Computed values

Cr<sub>6</sub>N<sub>2</sub>PdPt in Fm-3m was studied in revTPSS, where its electronic DOS in a window of about ±0.4 eV centered on the Fermi energy equals 1.260 states/eV per atom.

Fe<sub>3</sub>Ge in Pm-3m was studied in AM05, where its electronic DOS in a window of about ±0.4 eV centered on the Fermi energy equals 0.964 states/eV per atom, its DOS spin polarization near E<sub>F</sub> equals -56.55 % and its maximum spin magnetic moment on a single atom equals 2.103 μB. In the lab, it shows an ordered moment of 2.2 μB (for Fe, magnetization and Mossbauer spectroscopy).

Within AM05, Ba5Ca in P4/mmm is found to have an electronic DOS in a window of about ±0.4 eV centered on the Fermi energy of 1.166 states/eV per atom.

AlPt<sub>3</sub> in I4/mcm was studied in r²SCAN+SOC, where its electronic DOS in a window of about ±0.4 eV centered on the Fermi energy equals 0.499 states/eV per atom.

Mo2Ru2CoIrSi6 in Fmm2 was studied in DFT-r2SCAN, where its electronic DOS in a window of about ±0.4 eV centered on the Fermi energy equals 0.423 states/eV per atom, its highest Γ-point phonon frequency of the simulation cell equals 382.1 cm^-1 and its enthalpy of mixing ΔH<sub>mix</sub> from the Pmm2 end members MoRuCoSi<sub>3</sub> and MoRuIrSi<sub>3</sub> equals -0.719 meV per atom.

Within AM05, BiSSc<sub>2</sub> in C2/m is found to have an electronic DOS in a window of about ±0.4 eV centered on the Fermi energy of 0.646 states/eV per atom.

AlCu<sub>2</sub>Mg<sub>8</sub>Zn in P422 (uniaxial strain ∥ [001]: +1%, transverse dimensions constant) was studied in DFT-PBEsol, where its electronic DOS in a window of about ±0.4 eV centered on the Fermi energy equals 0.366 states/eV per atom, its total energy per atom referenced to zero strain equals 0.536 meV per atom and its uniaxial stress (tension positive) equals 1.021 GPa.

HgMg<sub>2</sub>O<sub>3</sub> in Cmcm was studied in EV93, where its electronic DOS in a window of about ±0.4 eV centered on the Fermi energy equals 0.053 states/eV per atom.

Within DFT-r2SCAN, phi-AgIn<sub>2</sub> in I4/mcm is found to have an electronic DOS in a window of about ±0.4 eV centered on the Fermi energy of 0.379 states/eV per atom.

CoNi<sub>3</sub>Si<sub>8</sub> in Cmmm was studied in SOGGA, where its electronic DOS in a window of about ±0.4 eV centered on the Fermi energy equals 0.198 states/eV per atom.

RuSbZr in F-43m was studied in LDA (VWN), where its electronic DOS in a window of about ±0.4 eV centered on the Fermi energy equals 1.111 states/eV per atom.

Cu<sub>2</sub>HfSe<sub>3</sub> in P2<sub>1</sub>/m (in the Cu<sub>2</sub>HfS<sub>3</sub> lattice) was studied in optPBE-vdW, where its electronic DOS in a window of about ±0.4 eV centered on the Fermi energy equals 0.084 states/eV per atom.

Al<sub>3</sub>N<sub>2</sub>P in P3m1 (+3% [0001]/[11-20] shear strain) was studied in r²SCAN-L, where its electronic DOS in a window of about ±0.4 eV centered on the Fermi energy equals 0.036 states/eV per atom, its total energy per atom referenced to zero strain equals 2.446 meV per atom and its shearing stress equals 2.042 GPa.

Within DFT-r2SCAN, Ge<sub>2</sub>IrPtTi<sub>2</sub> in P-4m2 is found to have an electronic DOS in a window of about ±0.4 eV centered on the Fermi energy of 0.840 states/eV per atom, a modulus of rigidity (Hill average) of 50.94 GPa, a VRH Young's modulus of 139.1 GPa, a highest Γ-point phonon frequency of the simulation cell of 283.3 cm^-1, an enthalpy of mixing ΔH<sub>mix</sub> from the F-43m end members TiPtGe and TiIrGe of -3.701 meV per atom and a Poisson's ratio (Voigt–Reuss–Hill average) of 0.365.

Au<sub>3</sub>BiSb<sub>2</sub>Sn<sub>6</sub> in C2/m was studied in WC, where its electronic DOS in a window of about ±0.4 eV centered on the Fermi energy equals 0.472 states/eV per atom.

Within DFT-r2SCAN, AlB2-type VB2 in P6/mmm is found to have an electronic DOS in a window of about ±0.4 eV centered on the Fermi energy of 0.372 states/eV per atom, a free-carrier plasma energy averaged over all directions of 6.155 eV, a free-carrier plasma energy in the ab plane of 5.797 eV, an unscreened plasma frequency along c of 6.814 eV, a product of resistivity and electron mean free path, averaged over directions of 7.249 10⁻¹⁶ Ω m² and a ρλ perpendicular to the c-axis of 7.959 10⁻¹⁶ Ω m².

Within DFT (LDA), CuH<sub>4</sub>Sr in I4/mcm is found to have an electronic DOS in a window of about ±0.4 eV centered on the Fermi energy of 0.304 states/eV per atom.

Within r²SCAN+rVV10, MnNbRuTi in Cmm2 is found to have an electronic DOS in a window of about ±0.4 eV centered on the Fermi energy of 0.310 states/eV per atom.

FeZn<sub>3</sub>Zr<sub>2</sub> in R-3m was studied in WC, where its electronic DOS in a window of about ±0.4 eV centered on the Fermi energy equals 0.916 states/eV per atom and its maximum spin magnetic moment on a single atom equals 1.677 μB.

Within DFT (LDA), AuPdSn in Pmn21 (on the lattice of AuInSn) is found to have an electronic DOS in a window of about ±0.4 eV centered on the Fermi energy of 0.519 states/eV per atom.

ordered AgSe<sub>0.25</sub>S<sub>0.75</sub> in Pm was studied in DFT-PBEsol, where its electronic DOS in a window of about ±0.4 eV centered on the Fermi energy equals 0.381 states/eV per atom and its highest Γ-point phonon frequency of the simulation cell equals 293.5 cm^-1.

Within r²SCAN+D3(BJ), Al<sub>3</sub>AsGa<sub>4</sub>N<sub>5</sub>P in Cm is found to have an electronic DOS in a window of about ±0.4 eV centered on the Fermi energy of 0.052 states/eV per atom.

Al<sub>3</sub>Mo<sub>2</sub>Ru in P6<sub>3</sub>/mmc (in the Nb<sub>2</sub>RuAl<sub>3</sub> lattice) was studied in DFT-PBEsol, where its electronic DOS in a window of about ±0.4 eV centered on the Fermi energy equals 0.572 states/eV per atom.

InNbRh<sub>2</sub>Ta in Cmcm was studied in DFT-PBEsol, where its electronic DOS in a window of about ±0.4 eV centered on the Fermi energy equals 0.779 states/eV per atom, its highest Γ-point phonon frequency of the simulation cell equals 249.1 cm^-1 and its enthalpy of mixing ΔH<sub>mix</sub> from the I4/mmm end members Ta<sub>2</sub>Rh<sub>2</sub>In and Nb<sub>2</sub>Rh<sub>2</sub>In equals 1.772 meV per atom.

CaInPd<sub>2</sub> in P4/mmm was studied in TPSS, where its electronic DOS in a window of about ±0.4 eV centered on the Fermi energy equals 0.356 states/eV per atom and its enthalpy of mixing ΔH<sub>mix</sub> from the Pm-3m end members CaPd and InPd equals -46.74 meV per atom.

MnRu<sub>3</sub>Sn<sub>8</sub> in P422 was studied in DFT-PBEsol, where its electronic DOS in a window of about ±0.4 eV centered on the Fermi energy equals 0.640 states/eV per atom, its DOS spin polarization near E<sub>F</sub> equals -16.86 %, its highest Γ-point phonon frequency of the simulation cell equals 251.6 cm^-1 and its maximum spin magnetic moment on a single atom equals 3.018 μB.

Within AM05, Al<sub>8</sub>CoFeTi<sub>2</sub> in I4/mmm (in the Mn<sub>2</sub>FeCoAl<sub>8</sub> lattice) is found to have an electronic DOS in a window of about ±0.4 eV centered on the Fermi energy of 0.504 states/eV per atom, a DOS spin polarization near E<sub>F</sub> of 7.40 % and a maximum spin magnetic moment on a single atom of 0.545 μB.

Within TM, In<sub>4</sub>LuS<sub>8</sub>Sc in C2/m is found to have an electronic DOS in a window of about ±0.4 eV centered on the Fermi energy of 0.381 states/eV per atom.

Within DFT (LDA), ordered Ta<sub>0.5</sub>Nb<sub>0.5</sub>Co<sub>3</sub>Al<sub>2</sub> in I4/mmm (-1.5% (001) biaxial strain) is found to have an electronic DOS in a window of about ±0.4 eV centered on the Fermi energy of 0.576 states/eV per atom.

Within rVV10, N<sub>2</sub>SSbSe in C2/m is found to have an electronic DOS in a window of about ±0.4 eV centered on the Fermi energy of 0.357 states/eV per atom, a modulus of rigidity (Hill average) of 6.86 GPa, a VRH Young's modulus of 18.08 GPa, an enthalpy of mixing ΔH<sub>mix</sub> from the C2/m end members SbN<sub>2</sub>Se<sub>2</sub> and SbN<sub>2</sub>S<sub>2</sub> of 0.019 meV per atom and a Poisson's ratio (Voigt–Reuss–Hill average) of 0.318.

ordered Ta<sub>2</sub>Si<sub>0.75</sub>Ge<sub>0.25</sub> in P422 was studied in DFT-PBEsol, where its electronic DOS in a window of about ±0.4 eV centered on the Fermi energy equals 0.596 states/eV per atom, its modulus of rigidity (Hill average) equals 111.0 GPa, its VRH Young's modulus equals 285.8 GPa, its elastic stiffness c11 equals 342.7 GPa, its elastic stiffness c12 equals 171.6 GPa and its elastic stiffness c13 equals 166.9 GPa.

MnRu in P4/mmm was studied in WC, where its electronic DOS in a window of about ±0.4 eV centered on the Fermi energy equals 1.135 states/eV per atom and its maximum spin magnetic moment on a single atom equals 1.557 μB.